{"formula": "AgNi₂Si", "sg": "I4/mcm", "xc": "optB86b-vdW", "calculated band gap [eV]": 0.00}
{"formula": "titanium(IV) oxide-II", "sg": "Pbcn", "case": "-1.5% biaxial strain in the (001) plane, other dimensions held", "xc": "HSE06 hybrid DFT", "calculated band gap [eV]": 4.25, "experimental value": "TiO2 (Pbcn): optical gap = 3.18 eV (nanostructure, roughly, taken as an indirect gap, at an unstated temperature, by EELS and diffuse reflectance, on a nanocrystalline powder)"}
{"formula": "Zr2SiAsTe2", "sg": "P-4m2", "case": "+2.25% biaxial strain in the (001) plane", "xc": "HSE06+D3(BJ)", "remark": "doubtful: it relaxed to a cell whose proportions differ from the given one's by over 8%", "calculated band gap [eV]": 0.00}
{"formula": "rock salt tantalum(IV) carbide", "sg": "Fm3̄m", "xc": "HSEsol", "calculated band gap [eV]": 0.00}
{"formula": "TlCd₂BO₃BrCl", "sg": "R3", "xc": "TASK", "calculated band gap [eV]": 4.44}
{"formula": "NiMo₃Se₈", "sg": "R3̄", "xc": "HSE06 hybrid DFT", "remark": "doubtful", "calculated band gap [eV]": 0.00}
{"formula": "YClI2", "sg": "C2/m", "xc": "HSE06+D3", "calculated band gap [eV]": 4.04}
{"formula": "Ba₆ZrSe₈", "sg": "Fm3̄m", "xc": "DFT-LDA", "calculated band gap [eV]": 1.80}
{"formula": "Sr2SeTe", "sg": "P4/mmm", "xc": "r2SCAN meta-GGA", "calculated band gap [eV]": 2.34}
{"formula": "tetragonal barium dioxide", "case": "+1.5% uniaxial strain along [110]", "xc": "r2SCAN meta-GGA", "calculated band gap [eV]": 2.70}
{"formula": "Cd₃HgS₂Te₂", "sg": "R3m", "xc": "HSE06 hybrid DFT", "calculated band gap [eV]": 0.51}
{"formula": "MoWO₅", "sg": "Amm2", "xc": "PBEsol+DMFT", "calculated band gap [eV]": 0.00}
{"formula": "PdNi₂InSb", "sg": "P3m1", "xc": "DFT-LDA", "calculated band gap [eV]": 0.00}
{"formula": "wurtzite MgSe", "sg": "P63mc", "case": "-0.75% biaxial strain in the (11-20) plane", "xc": "M06-2X", "calculated band gap [eV]": 5.81, "experimental value": "unstrained MgSe (zinc blende, F-43m): band gap = 4.05 eV (300 K)"}
{"formula": "V₃Ir₅", "sg": "Amm2", "xc": "HSE06 hybrid DFT", "calculated band gap [eV]": 0.00}
{"formula": "molybdenum(IV) telluride", "sg": "P6̄m2", "case": "+1% biaxial strain in the (0001) plane", "xc": "RS-DDH", "calculated band gap [eV]": 1.31, "experimental value": "unstrained MoTe2 (2H, P63/mmc): band gap = 1.0 eV"}